Calculated properties

* Co23B3C3 (R3m, No. 160): DFT (PBE) volume 9.6 Å³/atom
* AlGa3As2Sb2 (R3m, No. 160), +1.5% biaxial strain in the (0001) plane: MACE-MPA-0 (machine-learned potential) volume 27.4 Å³/atom
* SnO2 (P3221, No. 154): DFT (PBEsol) volume 16.5 Å³/atom; vs lab value: SnO2 (P42/mnm): volume 11.91 Å³/atom (diffraction)
* V2Ti3Si3 (P63/mcm, No. 193), -3% biaxial strain in the (10-10) plane: PET-OMAD-S (machine-learned potential) volume 13.5 Å³/atom
* BeCd2S2Se (P3m1, No. 156): PET-OMAD-S (machine-learned potential) volume 22.1 Å³/atom
* TiTaO4 (R-3m): CHGNet 0.3.0 (machine-learned potential) volume 10.0 Å³/atom
* HgCdS2 (P3m1, No. 156), +1.5% biaxial strain in the (0001) plane: DFT (PBE) volume 26.9 Å³/atom
* Ni5Co3B4 (Amm2, No. 38), at 4 GPa: DFT (PBE) volume 8.6 Å³/atom
* Gd2O3 (P6/mmm): DFT (PBE) volume 19.8 Å³/atom; vs lab value: Gd2O3 (Ia-3): volume 15.70 Å³/atom (diffraction)
* NbP (I41md, No. 109): DFT (PBEsol) volume 15.5 Å³/atom
* InPdLi2 (F-43m, No. 216): SCAN volume 15.8 Å³/atom
* Be (P63/mmc, No. 194): PET-OMat-S (machine-learned potential) volume 7.8 Å³/atom; vs lab value: volume 8.11 Å³/atom (diffraction)